{"compound": "C4 Hg1 N4 S4 V1", "space_group": "I-4", "method": "DFT (PBEsol)", "formation energy [eV per atom]": 0.1}
{"compound": "Ge1 Nb1 Si1 Zr1", "space_group": "Pmmm", "system": "+0.5% biaxial strain in the (100) plane", "method": "r2SCAN meta-GGA", "electronic density of states near the Fermi level (within about 0.2 eV) [states/eV per atom]": 0.536, "average electron speed at the Fermi level [10⁵ m/s]": 5.633, "ΔE vs. the undeformed cell [meV per atom]": 0.471, "average in-plane normal stress (+ tensile, − compressive) [GPa]": 1.007}
{"compound": "Cr1 Mo1 O3", "space_group": "R-3c", "method": "PET-OMat-S (machine-learned potential)", "average volume per atom [Å^3/atom]": 12}
{"compound": "Co2 Fe1 Zn3", "space_group": "Cmmm", "method": "DFT (PBEsol)", "average volume per atom [Å^3/atom]": 12}
{"compound": "Au1 Bi1 Te1", "space_group": "C2/c", "system": "+2.4% biaxial strain in the (001) plane", "method": "HSE06 hybrid DFT", "remark": "doubtful: two programs disagree under PBEsol", "c-axis lattice parameter [Å]": 12.71}
{"compound": "HfMo2Se2Te4", "space_group": "P3m1", "method": "rVV10", "lattice parameter a [Å]": 3.635, "c-axis lattice parameter [Å]": 21.13, "crystal density [g cm⁻³]": 7.132, "average distance from each atom to its closest neighbor [Å]": 2.749}
{"compound": "ZrTiSnS6", "space_group": "R3", "system": "+1% biaxial strain in the (0001) plane", "method": "rev-vdW-DF2", "remark": "doubtful: the gap is so narrow that the bands may be crossed or inverted", "calculated minimum direct band gap [eV]": 0.582}
{"compound": "Mn5 Sc4 Y1", "space_group": "P4/mmm", "method": "DFT (PBEsol)", "electronic density of states near the Fermi level (within about 0.2 eV) [states/eV per atom]": 1.468, "spin polarisation near the Fermi level [%]": -63.39, "maximum spin magnetic moment on a single atom [μ_B]": 2.850}
{"compound": "Ga1 In1 O4 Zn1", "space_group": "R3m", "method": "r2SCAN meta-GGA", "conduction-band effective mass [m_e]": 0.22, "lab value": "Ga1 In1 O4 Zn1 (R-3m): electron mass = 0.2 m_e (Seebeck coefficient against carrier density)"}
{"compound": "MnS2", "space_group": "P-3m1", "method": "rev-vdW-DF2", "average volume per atom [Å^3/atom]": 17, "lab value": "MnS2 (Pa-3): volume = 18.76 Å³/atom (diffraction)"}
{"compound": "Pb7 S1 Te6", "space_group": "R-3m", "method": "DFT (PBEsol)", "average volume per atom [Å^3/atom]": 32}
{"compound": "Ca1 F6 Li1 Lu1", "space_group": "P3", "method": "HSE06 hybrid DFT", "calculated minimum direct band gap [eV]": 10.31}